Crystal	Symmetry	Case	Functional	Result	measured
clausthalite (lead monoselenide)	-	-	DFT-PBEsol	shear modulus (Hill average) 29.43 GPa; Young's modulus (Hill average) 74.66 GPa; elastic constant C11 135.3 GPa; elastic constant C12 12.95 GPa; elastic constant C44 17.16 GPa; Poisson's ratio (Hill average) 0.268	shear modulus 25.9 GPa (clausthalite), Young's modulus 64.3 GPa (polycrystal, PECS sintered, resonant ultrasound spectroscopy), C11 117.8 GPa (cubic, single crystal, 298 K), C12 19.3 GPa (rock salt, 298 K), C44 15.91 GPa (298 K), Poisson's ratio 0.28
Al3P2N	Cmc2_1	-	PET-OMat-S (machine-learned potential)	shear modulus (Hill average) 58.68 GPa; Young's modulus (Hill average) 148.8 GPa; highest zone-centre vibration of the computed cell 612.3 cm⁻¹; energy of mixing from AlN and AlP in the P63mc structure 106.1 meV/atom; Poisson's ratio (Hill average) 0.268; Vickers hardness (empirical estimate) 8.860 GPa	-
scandium monophosphide	Fm-3m	fixed ScAs cell	PET-OMat-S (machine-learned potential)	shear modulus (Hill average) 49.57 GPa; Young's modulus (Hill average) 118.3 GPa; elastic constant C11 134.9 GPa; elastic constant C12 28.95 GPa; elastic constant C44 47.44 GPa; Poisson's ratio (Hill average) 0.193	-
Sn2Si	I4_1/amd	-	PET-OMAD-S (machine-learned potential)	shear modulus (Hill average) 24.48 GPa; Young's modulus (Hill average) 65.25 GPa; elastic constant C11 117.9 GPa; elastic constant C12 37.52 GPa; elastic constant C13 42.64 GPa; elastic constant C33 104.3 GPa	-
defect chalcopyrite HgAl2S4	-	-	PET-MAD-S 1.6 (machine-learned potential)	shear modulus (Hill average) 23.74 GPa; Young's modulus (Hill average) 60.24 GPa; elastic constant C11 62.64 GPa; elastic constant C12 29.43 GPa; elastic constant C13 36.18 GPa; elastic constant C33 63.06 GPa	-
2H-zinc monosulfide	-	P = 2.5 GPa	PET-OMAD-S (machine-learned potential)	shear modulus (Hill average) 34.66 GPa; Young's modulus (Hill average) 91.85 GPa; elastic constant C11 137.8 GPa; elastic constant C12 70.13 GPa; elastic constant C13 53.23 GPa; elastic constant C33 159.1 GPa	ZnS (P63mc) at ambient pressure: shear modulus 33.3 GPa (single crystal), Young's modulus 87.3 GPa (single crystal), C11 122 GPa (single crystal, ultrasonic), C12 66.3 GPa, C13 46 GPa (single crystal, ultrasonic), C33 138 GPa (single crystal, ultrasonic)
diamond cubic elemental tin	-	-	PET-OMAD-S (machine-learned potential)	shear modulus (Hill average) 18.45 GPa; Young's modulus (Hill average) 48.26 GPa; elastic constant C11 57.79 GPa; elastic constant C12 33.84 GPa; elastic constant C44 24.65 GPa; highest zone-centre vibration of the computed cell 183.2 cm⁻¹	C11 69 GPa (cubic, single crystal), C12 29.3 GPa (gray tin), C44 36.2 GPa (gray tin, 300 K); Sn (I41/amd): Young's modulus 49.9 GPa (cast); Sn (β, I41/amd): shear modulus 18 GPa
CsCl-type TiRu	-	-	PET-OMAD-S (machine-learned potential)	shear modulus (Hill average) 103.1 GPa; Young's modulus (Hill average) 265.0 GPa; elastic constant C11 396.4 GPa; elastic constant C12 110.9 GPa; elastic constant C44 82.69 GPa; Poisson's ratio (Hill average) 0.286	-
CsCl-type CsBr	Pm-3m	-	PET-OMAD-S (machine-learned potential)	shear modulus (Hill average) 9.07 GPa; Young's modulus (Hill average) 22.76 GPa; elastic constant C11 30.14 GPa; elastic constant C12 8.05 GPa; elastic constant C44 7.96 GPa; highest zone-centre vibration of the computed cell 73.48 cm⁻¹	shear modulus 8.8 GPa, Young's modulus 22 GPa, C11 30.77 GPa (CsCl type, single crystal, 286 K), C12 7.8 GPa (300 K), C44 7.49 GPa (cubic, single crystal, 298 K)
AgRh3	Pm-3m	-	DFT-PBEsol	shear modulus (Hill average) 96.75 GPa; Young's modulus (Hill average) 255.4 GPa; highest zone-centre vibration of the computed cell 230.7 cm⁻¹; energy of mixing from Rh and Ag in the Fm-3m structure 298.3 meV/atom; Poisson's ratio (Hill average) 0.320; longitudinal speed of sound in a polycrystal 5.484 km/s	-
Mg3InC	Pm-3m	-	PET-OMat-S (machine-learned potential)	shear modulus (Hill average) 35.74 GPa; Young's modulus (Hill average) 89.86 GPa; elastic constant C11 106.8 GPa; elastic constant C12 39.08 GPa; elastic constant C44 37.04 GPa; Poisson's ratio (Hill average) 0.257	-
RbAgCl2	P4/mmm	-	DFT-PBEsol	shear modulus (Hill average) 10.07 GPa; Young's modulus (Hill average) 26.99 GPa; highest zone-centre vibration of the computed cell 231.3 cm⁻¹; Poisson's ratio (Hill average) 0.341; longitudinal speed of sound in a polycrystal 3.206 km/s; transverse speed of sound in a polycrystal 1.576 km/s	-
rock salt lanthanum monoarsenide	Fm-3m	-	DFT (LDA)	shear modulus (Hill average) 46.45 GPa; Young's modulus (Hill average) 116.0 GPa; elastic constant C11 184.4 GPa; elastic constant C12 23.02 GPa; elastic constant C44 31.54 GPa; Poisson's ratio (Hill average) 0.248	-
cubic barium dichloride	Fm-3m	-	PET-OMAD-S+D3(BJ) (machine-learned potential)	shear modulus (Hill average) 8.00 GPa; Young's modulus (Hill average) 22.34 GPa; elastic constant C11 53.16 GPa; elastic constant C12 26.87 GPa; elastic constant C44 5.68 GPa; Poisson's ratio (Hill average) 0.396	-
Sr2HgN2	I4/mmm	-	DFT-PBEsol	shear modulus (Hill average) 38.69 GPa; Young's modulus (Hill average) 97.89 GPa; elastic constant C11 118.2 GPa; elastic constant C12 32.62 GPa; elastic constant C13 36.31 GPa	-
In2AlAs3	P3m1	-	DFT-PBEsol	shear modulus (Hill average) 30.06 GPa; Young's modulus (Hill average) 77.37 GPa; elastic constant C11 106.4 GPa; elastic constant C12 40.34 GPa; elastic constant C13 34.07 GPa	-
ordered Mg0.5Zn0.5Se	R-3m	(0001) in-plane biaxial strain of -1%	DFT-PBEsol	shear modulus (Hill average) 40.17 GPa; Young's modulus (Hill average) 102.7 GPa; elastic constant C11 135.4 GPa; elastic constant C12 52.84 GPa; elastic constant C13 44.91 GPa	-
diamond-cubic Ge	Fd-3m	at 2 GPa	DFT-PBEsol	shear modulus (Hill average) 50.35 GPa; Young's modulus (Hill average) 124.2 GPa; elastic constant C11 126.0 GPa; elastic constant C12 53.25 GPa; elastic constant C44 62.63 GPa	Ge (Fd-3m) at ambient pressure: shear modulus 52 GPa (300 K), Young's modulus 132 GPa, C11 129 GPa (single crystal, 300 K); Ge (diamond cubic, Fd-3m): C44 66.8 GPa (single crystal, 298 K, n-type, 45 ohm cm); Ge (diamond, Fd-3m) at ambient pressure: C12 48.26 GPa (single crystal, 298 K, adiabatic)
C40 TaSi2	P6222	-	PET-OMAD-S (machine-learned potential)	shear modulus (Hill average) 127.2 GPa; Young's modulus (Hill average) 308.6 GPa; elastic constant C11 338.8 GPa; elastic constant C12 71.16 GPa; elastic constant C13 102.7 GPa; elastic constant C33 391.1 GPa	shear modulus 151 GPa (295 K, resonant ultrasound spectroscopy), Young's modulus 359 GPa (295 K, resonant ultrasound spectroscopy), C11 375.3 GPa (resonant ultrasound spectroscopy), C12 78.4 GPa (resonant ultrasound spectroscopy), C13 90.1 GPa (resonant ultrasound spectroscopy), C33 467.7 GPa (resonant ultrasound spectroscopy)
2H-SnS2	P-3m1	at 0.5 GPa	PBE+D3(BJ)	shear modulus (Hill average) 25.26 GPa; Young's modulus (Hill average) 62.86 GPa; elastic constant C11 131.0 GPa; elastic constant C12 35.34 GPa; elastic constant C13 18.01 GPa	-
ε-iron monosilicide	-	P = 16 GPa	DFT-PBEsol	shear modulus (Hill average) 182.3 GPa; Young's modulus (Hill average) 458.1 GPa; elastic constant C11 542.0 GPa; elastic constant C12 198.7 GPa; elastic constant C44 189.8 GPa; Poisson's ratio (Hill average) 0.256	FeSi (P213) at ambient pressure: shear modulus 116.5 GPa (ultrasonic interferometry with synchrotron X-rays), Young's modulus 310 GPa, C11 316.7 GPa (single crystal, 300 K), C12 112.9 GPa (single crystal, 292.8 K, ultrasonic pulse-echo), C44 125.2 GPa (single crystal, 300 K)
sphalerite zinc monoselenide	-	-	PET-OMAD-S (machine-learned potential)	shear modulus (Hill average) 27.78 GPa; Young's modulus (Hill average) 72.56 GPa; energy relative to the wurtzite structure -3.16 meV/atom; Poisson's ratio (Hill average) 0.306; longitudinal speed of sound in a polycrystal 4.308 km/s; transverse speed of sound in a polycrystal 2.277 km/s	shear modulus 28.5 GPa (polycrystal), Young's modulus 67 GPa (zincblende), Poisson's ratio 0.298 (isotropic average of measured elastic constants), longitudinal speed of sound 4.37 km/s, transverse speed of sound 2.46 km/s
HfBe	Cmmm	-	PET-OMAD-S (machine-learned potential)	shear modulus (Hill average) 76.42 GPa; Young's modulus (Hill average) 191.2 GPa; highest zone-centre vibration of the computed cell 471.9 cm⁻¹; Poisson's ratio (Hill average) 0.251; longitudinal speed of sound in a polycrystal 4.673 km/s; transverse speed of sound in a polycrystal 2.695 km/s	-
cristobalite-type boron arsenate	I-4	-	DFT-PBEsol	shear modulus (Hill average) 40.97 GPa; Young's modulus (Hill average) 97.40 GPa; elastic constant C11 113.2 GPa; elastic constant C12 -11.90 GPa; elastic constant C13 44.60 GPa	-
SiSn	Imm2	-	DFT-PBEsol	shear modulus (Hill average) 27.58 GPa; Young's modulus (Hill average) 71.12 GPa; Poisson's ratio (Hill average) 0.289; Vickers hardness (empirical estimate) 4.164 GPa; longitudinal speed of sound in a polycrystal 4.651 km/s; transverse speed of sound in a polycrystal 2.532 km/s	-
Ti2NbVN4	Cmmm	-	PET-MAD-S 1.6 (machine-learned potential)	shear modulus (Hill average) 127.7 GPa; Young's modulus (Hill average) 331.5 GPa; Poisson's ratio (Hill average) 0.298; longitudinal speed of sound in a polycrystal 8.328 km/s; transverse speed of sound in a polycrystal 4.467 km/s; elastic Debye temperature 699.1 K	-
Hf3MoN4	P-6m2	-	PET-OMAD-S (machine-learned potential)	shear modulus (Hill average) 130.3 GPa; Young's modulus (Hill average) 336.6 GPa; elastic constant C11 447.8 GPa; elastic constant C12 176.3 GPa; elastic constant C13 181.9 GPa; elastic constant C33 446.2 GPa	-
thallium bismuth ditelluride	R-3m	-	PET-OMAD-S (machine-learned potential)	shear modulus (Hill average) 17.55 GPa; Young's modulus (Hill average) 44.42 GPa; elastic constant C11 60.56 GPa; elastic constant C12 18.87 GPa; elastic constant C13 22.90 GPa; elastic constant C33 38.94 GPa	-